Compound & Symmetry & System & Theory & Remark & Result & expt. \\
\hline
S$_{2}$Sb$_{2}$Se & - & sheet, -1.5% equibiaxial in-plane strain & HSE06@PBE & - & theoretical lowest direct band-gap energy E$_{dir}$ 1.899 eV & - \\
AgAuSiTe$_{4}$Zn & I$\bar{4}$ & - & GW (G0W0 from HSE06) & - & theoretical lowest direct band-gap energy E$_{dir}$ 0.794 eV & - \\
PbSeSnTe & Pmm2 & -1.5% uniaxial deformation along [100] & GGA-PBEsol & - & volume per atom 30.0 Å³/atom & - \\
hafnium osmium palladium phosphide Hf$_{2}$OsPdP$_{2}$ & P$\bar{4}$m2 & - & LDA & - & volume per atom 17.2 Å³/atom & - \\
Cu-Ag-Al compound Cu$_{4}$AgAl & C2/m & - & r²SCAN & - & volume per atom 12.9 Å³/atom & - \\
FeIr$_{2}$PdTi$_{2}$Zn$_{2}$ & P$\bar{4}$m2 & - & r²SCAN & - & theoretical bandgap energy 0.00 eV & - \\
calcium gold zinc antimonide Ca$_{3}$Au$_{2}$Zn$_{2}$Sb$_{4}$ & P$\bar{3}$m1 & (0001) plane strained biaxially by -1.2% & r²SCAN & - & density of states within about 0.4 eV of the Fermi energy 0.143 states/eV per atom; E$_{strained}$ − E$_{unstrained}$ 3.846 meV/atom; ⟨σ$_{∥}$⟩ (tension positive) -1.958 GPa & - \\
NbHfPt2Se8 & C2/m & - & r²SCAN+SOC & - & density of states within about 0.4 eV of the Fermi energy 0.273 states/eV per atom & - \\
rhodium zinc antimonide Rh$_{3}$Zn$_{2}$Sb & P$\bar{3}$m1 & -1.6% uniaxial deformation along [11$\bar{2}$0] & r²SCAN & - & density of states within about 0.2 eV of the Fermi energy 0.381 states/eV per atom & - \\
Ta-Rh-Co compound TaRh$_{2}$Co & Ama2 & - & HSE06 & - & formation enthalpy -0.38 eV atom⁻¹ & - \\
manganese rhodium cobalt silicide MnRhCoSi & F$\bar{4}$3m & -3% (001) biaxial strain, out-of-plane dimension fixed & GGA-PBEsol & - & average nearest-neighbor distance ⟨d$_{NN}$⟩ 2.445 Å; smallest first-neighbour distance of silicon 2.445 Å; distance from Si to its farthest first-shell neighbor 2.445 Å & - \\
Ag$_{3}$O$_{4}$P & P$\bar{4}$3n & +2.25% (001) biaxial strain, out-of-plane dimension fixed & PBE0 & - & onset energy of strong light absorption (abs. coeff. 10/μm) 5.294 eV; reflectance at 589 nm 8.962 %; optical constant n at 589 nm 1.855; extinction coefficient at 589 nm 0.000; optical constant n at 193 nm 2.214; extinction coefficient at 193 nm 0.312 & unstrained Ag3O4P (cubic H2_1, P-43n): refractive index 1.975 (at 589 nm) \\
BrHILu & P$\bar{3}$m1 & P$\bar{3}$m1 configuration, 25% heteroatomic pairs & r²SCAN & doubtful: it includes the strain energy of another functional's geometry & total energy with respect to the P$\bar{3}$m1 configuration with 10% unlike-atom pairs 0.072 meV/atom & - \\
zirconium titanium sulfide Zr$_{2}$TiS$_{6}$ & P$\bar{3}$1c & - & r²SCAN+rVV10 & - & mass per unit volume 3.605 g/cm^3; average nearest-neighbor distance ⟨d$_{NN}$⟩ 2.473 Å; unit-cell parameter a 6.223 Å; cell parameter along the c axis 11.61 Å & - \\
BeHgGe2P4 & Fmm2 & - & HSE06 & - & energy relative to the ordered I$\bar{4}$ structure 7.646 meV/atom & - \\
C$_{28}$H$_{32}$CdO$_{9}$ & C2 & P = 1.5 GPa & r²SCAN+D3(BJ) & - & unit-cell parameter a 29.14 Å; cell length b 5.430 Å; cell parameter along the c axis 7.470 Å; mass per unit volume 1.761 g/cm^3; average nearest-neighbor distance ⟨d$_{NN}$⟩ 1.145 Å; smallest first-neighbour distance of cadmium 2.227 Å & C28H32CdO9 (C2): a = 28.998, b = 5.76, c = 8.162 Å (295 K, X-ray diffraction, on the paper's own axes) \\